First-principles data

Task: estimate the the Hubbard-I limit (on PBEsol, with multiplets scaled to measurement) result for CsEuScF7 (space group Cmcm).
Answer: E_CT (VB → 4f) 4.75 eV and lanthanide valence in the Hubbard-I approximation 3